Computed values

Formula  Space group  Case  Functional  Remark  Result  expt.
wurtzite Si0.5Ge0.5  P63mc  -  DFT-PBEsol  -  theoretical direct gap Eg,dir 0.403 eV  -
rocksalt InP  Fm-3m  (110) facet, 7.7 Å thick layer  DFT-PBEsol  -  electron work function 4.8 eV  InP (F-43m): work function 4.65 eV ((110) face)
Au3 K3 Sb2  R-3m  -  HSE06@PBE  -  theoretical bandgap 1.3 eV  -
Ge2 Ir1 Ni7 Si6  Pm  -  DFT (r2SCAN)  -  density of states within about 0.4 eV of the Fermi energy 0.275 states/eV per atom  -
O7 Sc2 Si1 Ti1  Cm  -  DFT-PBEsol  -  average high-frequency dielectric constant 4.140; directionally averaged long-wavelength refractive index 2.035  -
Al1 Cu2 In3 Ni2  I4mm  -  DFT-PBE  -  E_form -0.1 eV per atom  -
ordered Hf0.75Zr0.25Se2  P2/m  Sb_Se defect (site 3 of 4), site fraction 1/16  PBE+D3(BJ)  -  lattice constant a 6.450 Å; b-axis length 3.705 Å; lattice constant c 12.20 Å; average bond length at the dopant site (3 nearest neighbors) 2.913 Å; change in cell volume per atom -0.068 %  -
ordered PtGe0.25Si0.75  Pm  In_Si defect (site 3 of 3), doped with 8.33% indium  DFT-PBEsol  -  density of states within about 0.4 eV of the Fermi energy 0.254 states/eV per atom  -
Ge1 Si1 W1  I4mm  As_Si defect, site fraction 1/9  DFT-PBEsol  -  lattice constant a 3.260 Å; lattice constant c 8.047 Å; average bond length at the dopant site (10 nearest neighbors) 2.691 Å; change in cell volume per atom 0.912 %  -
In2AlN3  Cmc21  -  PET-MAD-S 1.6 (machine-learned potential)  -  V/N 14 Å³ per atom  -
Cu1 Li5 O2 S1  P4/mmm  N_S defect, site fraction 1/4  r²SCAN+rVV10  doubtful  total spin moment per cell 1 μ_B  -
Ba1 Cu3 Ga4  P4/mmm  -  SCAN  -  density of states within about 0.4 eV of the Fermi energy 0.422 states/eV per atom  -
VNbN2  P3m1  (11-20) surface, 9.3 Å film  PET-OMAD-S (machine-learned potential)  -  surface energy 1.4 J m-2  -
AlW2  Fmmm  (001) surface, 6.5 Å film  DFT-PBEsol  -  theoretical bandgap 0.0 eV  -
Ag2 Cl5 Na3  C2/m  (100) facet, 5.7 Å thick layer  DFT-PBE  -  electron affinity 3.8 eV  -
CaF2-type NiSi2  -  neutral V_Si defect, nickel-rich, 24 atoms/cell  RPBE  doubtful: it includes the strain energy of another functional's geometry  energy of formation 0.3 eV  -